Calculated properties

When ZnRh2In in Fm-3m is calculated with DFT (PBEsol), the density of states within about 0.2 eV of the Fermi level is 0.320 states/eV per atom and the mean Fermi velocity is 6.724 10⁵ m/s.

We ran HSEsol on CaReF6 in R-3 (-1% biaxial strain in the (11-20) plane) and found that its volume is 17.5 Å³ per atom.

We ran HSE06 hybrid DFT on NaLiSe in P42/mmc and found that its volume is 22.5 Å³ per atom.

When Mg2Hg2Se3Te in P3m1 (+2% biaxial strain in the (0001) plane) is calculated with SevenNet-l3i5+D3(BJ) (machine-learned potential), the lowest optical phonon at the zone centre (negative if imaginary) is 18.78 cm⁻¹.

We ran HSE06 hybrid DFT on Ga3Al2P2Bi3 in R3m and found that its density of states within about 0.2 eV of the Fermi level is 0.036 states/eV per atom.

When Pt4AgTiCu4 in Pmmm is calculated with DFT (PBEsol), the volume is 13.7 Å³ per atom.

When K4ZnSb2 in R-3m is calculated with DFT (PBEsol), the volume is 41.7 Å³ per atom.

We ran DFT (PBEsol) on MoNi2 in Fd-3m (remark: doubtful: two programs disagree under PBEsol) and found that its Drude plasma energy (mean over directions) is 2.317 eV and its resistivity times mean free path, ρλ (mean over directions) is 12.91 10⁻¹⁶ Ω m².

When Ga2Al3As3Sb2 in Imm2 is calculated with HSE06 hybrid DFT (remark: without LO-TO splitting), the top optical phonon is 372 cm⁻¹.

We ran r²SCAN+D3(BJ)-ATM on Ba3SrGe2Te8 in Pm (remark: doubtful: it includes the strain energy of another functional's geometry) and found that its energy of formation is -1.21 eV per atom.

We ran DFT (PBEsol) on Sr2Ir2InSi in P4mm and found that its resistivity times mean free path, ρλ (in the basal plane) is 22.58 10⁻¹⁶ Ω m², its resistivity times mean free path, ρλ (along c) is 21.33 10⁻¹⁶ Ω m², its Poisson's ratio (Hill average) is 0.217, its longitudinal speed of sound in a polycrystal is 3.553 km/s, its transverse speed of sound in a polycrystal is 2.136 km/s and its elastic Debye temperature is 245.1 K.

We ran HSE06 hybrid DFT on TaVPt6 in Cmmm and found that its computed band gap is 0.00 eV.

We ran SOGGA11 on CdHg3ZnSe5 in Imm2 and found that its lowest optical phonon at the zone centre (negative if imaginary) is 24.90 cm⁻¹.

When Bi2OS2 in P4/nmm is calculated with DFT-LDA (remark: without LO-TO splitting), the top optical phonon is 477 cm⁻¹.

We ran HSE06 hybrid DFT on NaSe (disodium diselenide) in R3m and found that its computed band gap is 1.38 eV.

When Ge3Si2 in R-3m (+4.5% biaxial strain in the (0001) plane) is calculated with DFT-LDA, the energy relative to the unstrained cell is 48.02 meV/atom and the mean in-plane stress, positive in tension is 7.481 GPa.

We ran r²SCAN+rVV10 on Sr3Ca3PbS8 in R-3m and found that its computed smallest direct gap is 0.520 eV.

When K2NaLiSe2 in P-4m2 is calculated with evGW@r²SCAN, the computed band gap is 4.78 eV.

We ran DFT (PBEsol) on Zr3CN2 in P-62m and found that its volume is 12.4 Å³ per atom.

We ran r2SCAN meta-GGA on Zr2CoNi in P2_1/m (at 8 GPa) and found that its longest distance from Zr to its first shell of neighbours is 2.755 Å and its change in volume is -4.765 %.

We ran optB86b-vdW on LiCuSi4P6 in Cm and found that its energy of formation is -0.26 eV per atom.

When In4P2AsSb in P-42m is calculated with DFT-LDA, the computed band gap is 0.00 eV.

When KRb2YI6 in R-3 is calculated with PBEsol+D3(BJ)-ATM (remark: doubtful: it relaxed to a cell whose proportions differ from the given one's by over 8%), the volume is 43.4 Å³ per atom.

When Rb2ZnCl2Br2 in I4/mmm is calculated with HSE06 hybrid DFT, the mean electron mass is 0.45 electron masses.

We ran r²SCAN+D3(BJ) on Rb3Al2GaBi3H3 in R3 (remark: doubtful: it includes the strain energy of another functional's geometry) and found that its energy of formation is -0.36 eV per atom.

We ran rMS-RPBEl on Cs2MnF2Cl4 in I4/mmm and found that its largest spin moment on one atom is 2.903 μB.

When wolframite indium orthotantalate (+2.25% shear strain between [100] and [010]) is calculated with DD-r²SCANH, the computed band gap is 6.20 eV.

When rock-salt zinc monoxide in Fm-3m (+1% uniaxial strain along [001]) is calculated with HSE06 hybrid DFT, the volume is 9.8 Å³ per atom. Experiment gives unstrained ZnO (P63mc) a volume of 11.90 Å³/atom (298 K, diffraction).

When Ag2InSn3 in Fmm2 is calculated with DFT (PBEsol), the volume is 22.7 Å³ per atom.

When CoGaGe in F-43m is calculated with DFT-LDA, the energy of formation is -0.25 eV per atom.

When CdHgZn2Se4 in R3m is calculated with r2SCAN meta-GGA, the mean electron mass is 0.07 electron masses.

We ran r2SCAN meta-GGA on FeCu4S4 in I-42m (+3% uniaxial strain along [001]) and found that its net moment is 0.44 μB per atom.